Simulation summary

We ran DFT-PBE on Pd3Co4Fe7 [P4/mmm] and found that its crystallographic density Dx is 8.927 g/cc, its nearest-neighbor distance averaged over all atoms is 2.534 Å, its lattice parameter a is 2.778 Å, its unit-cell parameter c is 22.79 Å and its average nearest-neighbor distance at the 12-coordinate Pd site is 2.719 Å.
We ran DFT-PBEsol on Hf2P2S [P-3m1] and found that its crystallographic density Dx is 8.495 g/cc, its nearest-neighbor distance averaged over all atoms is 2.571 Å, its lattice parameter a is 3.754 Å, its unit-cell parameter c is 7.224 Å and its average nearest-neighbor distance at the 4-coordinate P site is 2.536 Å.
We ran rev-vdW-DF2 on ZnSnSeTe [R3m] and found that its crystallographic density Dx is 5.850 g/cc, its nearest-neighbor distance averaged over all atoms is 2.724 Å, its lattice parameter a is 4.121 Å, its unit-cell parameter c is 22.62 Å and its average nearest-neighbor distance at the 6-coordinate Zn site is 2.976 Å.
When hexagonal YPdAl [P-62m] is calculated with DFT-PBEsol, the crystallographic density Dx is 6.359 g/cc, the nearest-neighbor distance averaged over all atoms is 2.753 Å, the lattice parameter a is 7.067 Å, the unit-cell parameter c is 4.027 Å and the first-shell ⟨d⟩ at the Pd site is 2.807 Å. Measurements on it find a = 7.22, c = 3.943 Å (300 K, X-ray powder diffraction).
When tetragonal Ruddlesden-Popper Hf2Sr3O7 is calculated with DFT-r2SCAN, the crystallographic density Dx is 6.891 g/cc, the nearest-neighbor distance averaged over all atoms is 2.187 Å, the lattice parameter a is 4.108 Å, the unit-cell parameter c is 20.90 Å and the average nearest-neighbor distance at the 6-coordinate Hf site is 2.061 Å.
When CSi7 [Cm] is calculated with DFT-PBEsol, the crystallographic density Dx is 2.517 g/cc, the nearest-neighbor distance averaged over all atoms is 2.130 Å, the lattice parameter a is 12.14 Å, the unit cell dimension b is 3.630 Å, the unit-cell parameter c is 6.345 Å and the conventional-cell β is 100.1 deg.
We ran DFT-PBE on SiO2 [I4_1/amd] and found that its crystallographic density Dx is 3.762 g/cc, its nearest-neighbor distance averaged over all atoms is 1.771 Å, its lattice parameter a is 3.529 Å, its unit-cell parameter c is 8.518 Å and its minimum nearest-neighbour distance for Si is 1.771 Å. Experimentally, SiO2 (phase not stated) has a density of 2.66 g/cm³ (specific gravity).
We ran DFT-PBEsol on fluorite-type NiSi2 (+2% biaxial strain in the (110) plane) and found that its crystallographic density Dx is 4.769 g/cc, its nearest-neighbor distance averaged over all atoms is 2.338 Å, its shortest Ni–neighbor distance in the first coordination shell is 2.338 Å, its maximum distance from Ni to its first-shell neighbors is 2.365 Å and its relative change in the (110) interplanar spacing is -1.764 %. Experiment gives unstrained NiSi2 (cubic, Fm-3m) a density of 4.83 g/cm³ (298 K).
We ran DFT-PBEsol on BiPd [Fm-3m] and found that its crystallographic density Dx is 11.72 g/cc, its nearest-neighbor distance averaged over all atoms is 2.816 Å, its lattice parameter a is 5.633 Å and its average nearest-neighbor distance at the 6-coordinate Pd site is 2.816 Å. Experimentally, BiPd (sobolevskite, P63/mmc) has a density of 11.88 g/cm³ (X-ray density).
We ran rev-vdW-DF2 on SnCdSeTe [R3m] and found that its crystallographic density Dx is 6.575 g/cc, its nearest-neighbor distance averaged over all atoms is 2.964 Å, its lattice parameter a is 4.300 Å, its unit-cell parameter c is 20.71 Å and its average nearest-neighbor distance at the 6-coordinate Cd site is 2.969 Å.
We ran DFT-PBE on Ga3PNSb [Imm2] and found that its crystallographic density Dx is 5.196 g/cc, its nearest-neighbor distance averaged over all atoms is 2.272 Å, its lattice parameter a is 3.727 Å, its unit cell dimension b is 3.901 Å, its unit-cell parameter c is 16.53 Å and its average nearest-neighbor distance at the 4-coordinate N site is 2.126 Å.
We ran DFT-r2SCAN on PdPtSbI [P3m1] and found that its crystallographic density Dx is 9.903 g/cc, its nearest-neighbor distance averaged over all atoms is 2.785 Å, its lattice parameter a is 4.106 Å and its average nearest-neighbor distance at the 6-coordinate Sb site is 2.739 Å.
When CSi5 [P3m1] is calculated with DFT-PBE, the crystallographic density Dx is 2.485 g/cc, the nearest-neighbor distance averaged over all atoms is 2.139 Å, the lattice parameter a is 3.611 Å, the unit-cell parameter c is 9.020 Å and the average nearest-neighbor distance at the 4-coordinate C site is 2.098 Å.
When ordered AlP0.5As0.5 [Cm] is calculated with DFT-r2SCAN, the crystallographic density Dx is 3.067 g/cc, the nearest-neighbor distance averaged over all atoms is 2.399 Å, the lattice parameter a is 17.16 Å, the unit cell dimension b is 3.942 Å, the unit-cell parameter c is 7.886 Å and the conventional-cell β is 103.3 deg.
When Sc2Zn3O6 [R3m] is calculated with DFT-PBEsol, the crystallographic density Dx is 4.757 g/cc, the nearest-neighbor distance averaged over all atoms is 1.981 Å, the lattice parameter a is 3.327 Å, the unit-cell parameter c is 41.75 Å and the first-shell ⟨d⟩ at the Sc site is 2.087 Å.
When GeTi3C3Sn [Pm] is calculated with DFT-PBEsol, the crystallographic density Dx is 5.081 g/cc, the nearest-neighbor distance averaged over all atoms is 2.046 Å, the lattice parameter a is 5.674 Å, the unit cell dimension b is 3.558 Å, the unit-cell parameter c is 6.546 Å and the conventional-cell β is 113.5 deg.